La2RhSi (Amm2) by r2SCAN meta-GGA => volume 25.1 Å^3/atom
Y<sub>5</sub>CuPb<sub>3</sub> (P6<sub>3</sub>/mcm) by DFT (PBE) => volume 27.4 Å^3/atom
Cu–0.42 at.% Zr alloy (30 nm grain size, Σ5(310) GBs) by PBE segregation energy in McLean's isotherm => solute concentration in the grain interior 0.037 at%
Ra<sub>3</sub>BiBO<sub>3</sub>(001) surface (Pmn2<sub>1</sub>) by r2SCAN+rVV10 => surface energy 0.54 J/m²
RbAcTiO<sub>4</sub> (P4/nmm) by r2SCAN meta-GGA => calculated density 6.53 g/cm^3, energy relative to competing phases 16 meV/atom, energy of cohesion 6.12 eV atom⁻¹
GaSe with Cd impurities at 10^17.5 cm⁻³, grown at 700 °C under conditions corresponding to 1 on a scale from anion-poor (0) to anion-rich (1) by VASP (PBEsol) => log₁₀(p/cm⁻³) 17.39, log10 of the compensating charge concentration in cm⁻³ 15.63, log₁₀ solid solubility (cm⁻³) 17.76, supersaturation (μ − μ<sub>sat</sub>) -0.0558 eV
ZnSeO3 (Pnma) by r2SCAN meta-GGA => magnetic moment 0.00 μB per atom
La<sub>2</sub>ThN<sub>3</sub>(001) surface (I4/mmm) by DFT (PBE) => work function Φ 1.70 eV
trigonal YOF by r2SCAN+D4 => volume 13.0 Å^3/atom; vs experimental value: volume = 13.10 Å³/atom (diffraction)
NbCu<sub>2</sub>Si<sub>2</sub> (I4/mmm) by r2SCAN meta-GGA => volume 13.5 Å^3/atom
TlAlSi3P4 (Cm) by r2SCAN+rVV10 => calculated density 3.80 g/cm^3, energy of cohesion 4.08 eV atom⁻¹
CaNiGe (Pnma) by r2SCAN meta-GGA => E<sub>f</sub> -0.54 eV atom⁻¹